Formula  Symmetry  System  Functional  Remark  Result  experiment
L21 GaCo2Ta  -  (001) plane strained biaxially by -1.2%  HSE06  -  volume 12.9 Å3/atom  unstrained GaCo2Ta (Fm-3m): volume 12.99 Å³/atom (diffraction)
HfYGe  No. 129  -  r2SCAN  -  volume 22.8 Å3/atom  -
AlHf2Si2  No. 71  -  MS-PBEl  -  calculated E_gap 0.00 eV  -
CuYOSe  No. 129  -  r2SCAN  without LO-TO splitting  highest-frequency Γ mode without LO–TO splitting 529 cm^-1  -
YSH  P63/mmc  -  r2SCAN  -  volume 15.2 Å3/atom  -
BiSbTe2Br2  No. 6  -  vdW-DF3-opt2  -  direction-averaged hole mass m_h (harmonic mean) 0.788 mₑ  -
GaV4Ge  No. 123  -  mBEEF  -  volume 13.5 Å3/atom  -
CsRbTe  P4/nmm  -1.5% biaxial strain in the (001) plane  HSE06  -  calculated direct band gap 2.642 eV  -
TaYAs  No. 139  (001) plane strained biaxially by +0.75%  HSE06  -  volume 20.5 Å3/atom  -
GaInCu2Se2S2  No. 42  -  r2SCAN  -  volume 21.4 Å3/atom  -
AgCuZr  No. 129  in the unit cell of ZrPdAg  LDA  -  DOS near E_F (about ±0.2 eV) 0.496 states/eV per atom  -
Sc2YAlN4  P4mm  -  HSE06  -  calculated E_gap 1.02 eV  -